First-principles data

Q: What does PBEsol give for hexagonal YMn3Nb3Ge6 [P6mm, #183] (-1.6% biaxial strain in the (0001) plane)?
A: The volume is 15.7 A^3/atom.

Task: estimate the PBE result for rhombohedral ordered Sn0.25Ge0.75C [R-3m, #166].
Answer: volume 13.8 A^3/atom

Task: estimate the PET-OMat-S (machine-learned potential) result for Sn3Si3N8 [Pm] (+2.4% biaxial strain in the (010) plane).
Answer: volume 14.1 A^3/atom

Q: What does LDA give for trigonal Ge2SbGaTe5 [P3m1, #156] (-0.5% biaxial strain in the (0001) plane)?
A: The volume is 26.6 A^3/atom.

Task: estimate the MACE-MPA-0 (machine-learned potential) result for CdHgS2 [R3m].
Answer: volume 26.7 A^3/atom

Task: estimate the PBEsol result for tetragonal ordered PbS0.2Te0.8 [I4/mmm, #139] (+2% biaxial strain in the (001) plane).
Answer: volume 33.2 A^3/atom

Task: estimate the MACE-MPA-0 (machine-learned potential) result for Cu3Au-type La3In.
Answer: volume 32.7 A^3/atom
Experiment gives La3In (Pm-3m) a volume of 32.88 Å³/atom (diffraction).

Task: estimate the PBE+D3(BJ) result for hexagonal Nb3ReS8 [P-6m2, #187] (at 1.5 GPa).
Answer: volume 17.7 A^3/atom

Q: What does PBEsol give for trigonal AgCuAl2 [P3m1, #156]?
A: The volume is 15.0 A^3/atom.

Task: estimate the r²SCAN result for CaWO3 [Pm-3m] (at 6 GPa).
Answer: volume 12.0 A^3/atom

Q: What does r²SCAN give for Cu3Au-type Ni3Mn?
A: The volume is 11.2 A^3/atom.
Measurements on it find a volume of 11.60 Å³/atom (diffraction).

Q: What does r²SCAN give for orthorhombic CoNi3Si8 [Pmmm, #47]?
A: The volume is 12.7 A^3/atom.

Task: estimate the r²SCAN result for Sr2HfRuO6 [P4/mmm].
Answer: volume 13.1 A^3/atom

Task: estimate the PBE result for orthorhombic NbWO4 [Cmmm, #65].
Answer: volume 11.6 A^3/atom

Task: estimate the r2SCAN+D4 result for trigonal In2SSe2 [P3m1, #156] (at 1.5 GPa).
Answer: volume 24.0 A^3/atom

Task: estimate the r²SCAN result for rhombohedral Ga2B3As5 [R3m, #160].
Answer: volume 17.2 A^3/atom